Calculated properties

Crystal, Symmetry, System, measured, Theory, Result
MnNi3H2, P4/mmm, -, -, r²SCAN, largest local moment 3.33 μ_B; magnetization 1.20 T; absolute DOS spin polarization at E_F 16 %; E(lowest non-FM order) − E(FM) 49 meV per magnetic atom
VPO4·H2O, C2/c, -, -, r²SCAN, V/N 9.7 Å³/atom
ThTeI2, No. 12, -, -, HSE, calculated direct band gap 1.83 eV
rock-salt GeS, Fm-3m, -, GeS (Pnma): formation enthalpy -69 kJ/mol (298 K), GGA-PBE, ΔH_f -0.21 eV per atom
Au2CdAl2, P-4m2, -, -, r²SCAN, ΔH_f -0.14 eV per atom
PaPtGa, No. 189, -, -, r²SCAN, mass per unit volume 13.86 g cm⁻³; energy relative to the most stable decomposition products -60 meV atom⁻¹; atomization energy per atom 5.89 eV per atom; Fermi-level density of states 0.86 per eV per atom
Ta3NbB4S2, P3m1, no spin, -, r²SCAN+rVV10, V/N 13.2 Å³/atom
KYbF3, No. 221, -, -, r²SCAN, mass per unit volume 4.86 g cm⁻³; energy relative to the most stable decomposition products 85 meV atom⁻¹; atomization energy per atom 4.64 eV per atom
ReCoOsB2, No. 44, -, -, r²SCAN, K_0 376 GPa
Mg2SnP2Te, Cmc21, -, -, r²SCANh, calculated band gap 1.21 eV
BeMnVO7, P21, -, -, GGA-PBE, V/N 17.8 Å³/atom
Cs2BaSrI6, No. 12, -, -, r²SCAN+rVV10, total magnetic moment per atom 0.00 μB/atom
Ca4Mn2As2Te3, No. 164, -, -, r²SCAN, largest local moment 4.12 μ_B; magnetization 0.00 T; E(lowest non-FM order) − E(FM) -268 meV per magnetic atom
MgInAlS4, No. 82, -, -, GGA-PBE, V/N 24.2 Å³/atom
LiSrLa2AsS3, Pmn21, -, -, r²SCAN, total magnetic moment per atom 0.00 μB/atom
ZnAl2Se4, Fd-3m, -, -, r²SCAN, total magnetic moment per atom 0.00 μB/atom
YCr2NbS6, No. 148, -, -, r²SCAN+rVV10, total magnetic moment per atom 0.80 μB/atom
Li2InPS4, No. 121, -, -, TASK, calculated difference between the minimum direct gap and the fundamental gap with the TASK functional 0.13 eV
Ag3PO4, No. 36, -, "Ag3PO4 (cubic, P-43n): density 6.37 g/cm³ (298 K)", LDA, mass per unit volume 6.60 g cm⁻³
PdTa2S6, No. 12, -, -, rev-vdW-DF2, total magnetic moment per atom 0.00 μB/atom
CaPdH2, No. 123, -, -, r²SCANh, total magnetic moment per atom 0.00 μB/atom
LuZrNi4B, No. 216, -, -, r²SCAN, calculated band gap 0.00 eV
Hf2NbWN2, No. 99, -, -, r²SCAN, mass per unit volume 13.41 g cm⁻³; atomization energy per atom 7.33 eV per atom; Fermi-level density of states 0.48 per eV per atom
BaAlPbH, No. 156, -, -, HSE, calculated band gap 0.78 eV
Li3FeSe2I2, P-4m2, transition: Néel, -, "r²SCAN+rVV10 fit to orders, mean field", mean-field T_N from exchange constants fitted to magnetic orderings 1400 K
Li2MgGeO4, No. 74, -, -, r²SCAN, mass per unit volume 4.17 g cm⁻³; energy relative to the most stable decomposition products 59 meV atom⁻¹; atomization energy per atom 4.81 eV per atom
RbNa(NO3)2, Cm, -, -, r²SCAN, total magnetic moment per atom 0.00 μB/atom
MnWMoO7, No. 146, -, -, r²SCAN+U, calculated band gap 2.62 eV
BaYMn2O5, No. 123, -, "BaYMn2O5 (P4/nmm): saturation moment per atom 0.1056 μB (powder, magnetization)", r²SCAN, total magnetic moment per atom 0.00 μB/atom
Li4Pt2PbSi, No. 115, -, -, r²SCAN, V/N 14.7 Å³/atom
BaTh2Se5, No. 140, -, -, HSE06+D3, ΔH_f -2.15 eV per atom
AlO(OH), No. 31, -, "AlO(OH) (boehmite, Cmcm): formation enthalpy -1000 kJ/mol (298 K)", optB86b-vdW, ΔH_f -2.42 eV per atom